Q: What does PBE give for a (110)-oriented tetragonal GeO2 surface (thickness t = 6.3 Å)?
A: The electron affinity is 5.97 eV.

Task: estimate the PBE result for a (11-20)-oriented Cd2Hg2S3Se surface [P3m1] (thickness t = 10.7 Å).
Answer: electron affinity 4.37 eV

Q: What does r2SCAN give for a (110)-oriented cubic BSb surface (thickness t = 3.7 Å)?
A: The electron affinity is 4.06 eV.

Q: What does PBE0+D3(BJ)-ATM give for a (010)-oriented NbVO5 surface [Cm] (thickness t = 3.7 Å)?
A: The electron affinity is 3.73 eV.

Task: estimate the LDA result for a (010)-oriented RbAgHfTe3 surface [P21/m] (thickness t = 8.3 Å).
Answer: electron affinity 3.60 eV

Task: estimate the PW91 result for a (010)-oriented surface of demicheleite-(I) (BiSI) [Pnma] (thickness t = 8.3 Å).
Answer: electron affinity 4.00 eV
In experiments on BiSI (Pnma), the electron affinity is 4.3 eV (film, nanostructure, UPS ionisation energy minus optical gap).

Q: What does r2SCAN+D3(BJ) give for a (100)-oriented Ga3PSb2 surface [I-4m2] (thickness t = 8.5 Å)?
A: The electron affinity is 4.21 eV.

Task: estimate the PBE result for a (100)-oriented TiO2-II surface (thickness t = 4.6 Å).
Answer: electron affinity 4.84 eV
In the lab, TiO2 (phase not stated) shows an electron affinity of 4.2 eV (approximate, solar cell photoanode).

Task: estimate the vdW-DF-cx result for a 2D form of W2MoS3Se3 [Cm] (thickness of 2 layers) (remark: doubtful).
Answer: electron affinity 3.80 eV

Q: What does PBEsol give for a (11-20)-oriented Pb4SnTe5 surface [R-3m] (thickness t = 9.1 Å)?
A: The electron affinity is 3.97 eV.

Q: What does HSE06@PBE give for a (001)-oriented Li2PtF6 surface [P42/mnm] (thickness t = 9.2 Å)?
A: The electron affinity is 3.84 eV.

Q: What does LDA give for a (001)-oriented BaAg2TiSe4 surface [I222] (thickness t = 4.2 Å)?
A: The electron affinity is 4.33 eV.

Q: What does PBEsol give for a (100)-oriented AlPO4 surface [I-4] (thickness t = 5.1 Å)?
A: The electron affinity is 3.05 eV.

Q: What does PBE give for a (11-20)-oriented wurtzite AlN surface (thickness t = 6.3 Å)?
A: The electron affinity is 3.06 eV.
In experiments on AlN (P63mc), the electron affinity is 1.9 eV.

Q: What does PBE give for a (001)-oriented rocksalt CaSe surface [Fm-3m] (thickness t = 11.8 Å)?
A: The electron affinity is 2.59 eV.
As measured, CaSe (Fm-3m) has an electron affinity of 2.32 eV (temperature dependence of conductivity and thermionic emission).

Task: estimate the PBEsol result for the (110) surface of zinc-blende InSb [F-43m] (6.9 Å film).
Answer: electron affinity 4.47 eV
As measured, the (110) surface of InSb (F-43m) has an electron affinity of 4.59 eV (single crystal, (110) face, photoelectric threshold minus gap).

Q: What does PBEsol give for a (100)-oriented Si2CGe surface [Pmn21] (thickness t = 6.7 Å)?
A: The electron affinity is 4.52 eV.

Q: What does LDA give for the (010) surface of orthorhombic MgSiN2 [Pna21] (16.2 Å film)?
A: The electron affinity is 2.85 eV.

Q: What does vdW-DF-cx give for a (110)-oriented LiAlF4 surface [P-43m] (thickness t = 8.8 Å)?
A: The electron affinity is 2.88 eV.

Task: estimate the PBE0@PBE result for a 2D form of InGaS2 [P-3m1] (thickness 1 layer) (remark: doubtful).
Answer: electron affinity 3.87 eV

Q: What does r2SCAN+D3(BJ)-ATM give for a 2D form of TiPBr [P3m1] (thickness of 2 layers) (remark: doubtful)?
A: The electron affinity is 4.14 eV.

Q: What does PW91 give for a (001)-oriented Na3HF2 surface [C2/m] (thickness t = 12.7 Å)?
A: The electron affinity is 0.84 eV.

Q: What does PW91 give for a (110)-oriented SnSe2 surface [I-42d] (thickness t = 17.8 Å)?
A: The electron affinity is 5.06 eV.
In experiments on SnSe2 (P-3m1), the electron affinity is 5.18 eV (n-type).

Q: What does HSE06@PBE give for a 2D form of Ge2Sb2Se5 [P-3m1] (thickness of 2 layers)?
A: The electron affinity is 4.56 eV.